{"compound": "rhombohedral YAlCO", "space_group": "R-3m, rhombohedral", "system": "-2.4% strain along the [11-20] axis, no transverse cell relaxation", "method": "hybrid DFT (HSE06)", "calculated smallest direct gap [eV]": 1.880}
{"compound": "orthorhombic Ba3ZrTi2O9", "space_group": "Amm2, orthorhombic", "system": "at 6 gigapascals", "method": "hybrid DFT (HSE06)", "calculated smallest direct gap [eV]": 3.695}
{"compound": "scheelite-type strontium tungstate", "system": "-3.6% biaxial strain parallel to (110), zero out-of-plane strain", "method": "hybrid DFT (HSE06)", "calculated smallest direct gap [eV]": 6.018, "mean in-plane stress, positive in tension [GPa]": -6.978}
{"compound": "trigonal Hg2Be4S3Se3", "space_group": "P3m1, trigonal", "method": "r2SCANh", "calculated smallest direct gap [eV]": 2.002}
{"compound": "trigonal K3ClBr2", "space_group": "P-3m1, trigonal", "method": "evGW0@r2SCAN", "calculated smallest direct gap [eV]": 7.773}
{"compound": "trigonal Hf2SSe3", "space_group": "P3m1, trigonal", "system": "(0001) in-plane biaxial strain of -1%", "experiment": "unstrained Hf2SSe3 (alloy, P-3m1): band gap 1.35 eV (300 K, optical absorption edge)", "method": "DFT (r2SCAN)", "calculated smallest direct gap [eV]": 1.558}
{"compound": "rhombohedral HfTiSnS6", "space_group": "R-3, rhombohedral", "system": "+2.25% axial strain in the [11-20] direction", "method": "HSE06+D3", "calculated smallest direct gap [eV]": 1.518, "energy relative to the unstrained cell [meV/atom]": 3.726, "uniaxial stress, positive in tension [GPa]": 2.483}
{"compound": "Ca3BiClBr2", "space_group": "P4/mmm", "method": "DD-r2SCANH", "calculated smallest direct gap [eV]": 3.092}
{"compound": "monoclinic ZnN6", "space_group": "C2, monoclinic", "system": "at 6 gigapascals", "method": "hybrid DFT (HSE06)", "calculated smallest direct gap [eV]": 3.956, "median energy of the optical transitions [eV]": 7.101}
{"compound": "monoclinic C2H8FN4O4P", "space_group": "Cc, monoclinic", "system": "-0.8% axial strain in the [001] direction", "method": "HSE06+D3", "calculated smallest direct gap [eV]": 6.695, "energy relative to the unstrained cell [meV/atom]": 0.072, "uniaxial stress, positive in tension [GPa]": -0.093}
{"compound": "rhombohedral Ge3Si3N8", "space_group": "R3, rhombohedral", "system": "+3% strain along the [0001] axis, no transverse cell relaxation", "method": "DFT (r2SCAN)", "calculated smallest direct gap [eV]": 3.277}
{"compound": "orthorhombic CTe2 (carbon ditelluride)", "space_group": "Pbcn, orthorhombic", "method": "evGW@r2SCAN", "calculated smallest direct gap [eV]": 2.716}
{"compound": "Na2InGaSe4", "space_group": "Amm2", "method": "hybrid DFT (HSE06)", "calculated smallest direct gap [eV]": 1.812}
{"compound": "orthorhombic PbGe2SSe2", "space_group": "Imm2, orthorhombic", "method": "r2SCANh", "calculated smallest direct gap [eV]": 0.859, "median energy of the optical transitions [eV]": 3.259}
{"compound": "HgPb4S5", "space_group": "R-3m", "method": "r2SCAN+rVV10", "calculated smallest direct gap [eV]": 0.800}
{"compound": "rhombohedral Pb6CdSTe6", "space_group": "R3m, rhombohedral", "system": "(0001) in-plane biaxial strain of -1%", "method": "DFT (LDA)", "calculated smallest direct gap [eV]": 0.679}
{"compound": "PbCdSeTe", "space_group": "P-4m2", "method": "M06-SX", "calculated smallest direct gap [eV]": 1.510}
{"compound": "triclinic C26H34N4", "space_group": "P-1, triclinic", "method": "HSE06+D3", "calculated smallest direct gap [eV]": 2.473, "hole mass (harmonic mean over directions) [m_e]": 1.810}
{"compound": "Rn", "space_group": "Im-3m", "system": "at 6 GPa", "method": "HSE06+D3", "calculated smallest direct gap [eV]": 5.710}
{"compound": "Al2SSe2", "space_group": "I41md", "method": "hybrid DFT (HSE06)", "calculated smallest direct gap [eV]": 3.605, "hole mass (harmonic mean over directions) [m_e]": 0.523}
{"compound": "tetragonal Pb5S2SeTe2", "space_group": "I4mm, tetragonal", "system": "at 2 gigapascals", "method": "GW (G0W0 from HSE06)", "calculated smallest direct gap [eV]": 0.697}
{"compound": "beta-tin(II) sulfide", "space_group": "Cmcm, orthorhombic", "system": "(001) in-plane biaxial strain of +3%", "experiment": "unstrained SnS (orthorhombic, Pnma): smallest direct gap 1.3 eV (bulk)", "method": "HSE12s", "calculated smallest direct gap [eV]": 1.212}
{"compound": "SnMg2F6", "space_group": "P-62m", "method": "DFT (r2SCAN)", "calculated smallest direct gap [eV]": 4.591}
{"compound": "triclinic Cd2Pb4Se3S3", "space_group": "P1, triclinic", "method": "M06-SX", "calculated smallest direct gap [eV]": 1.906}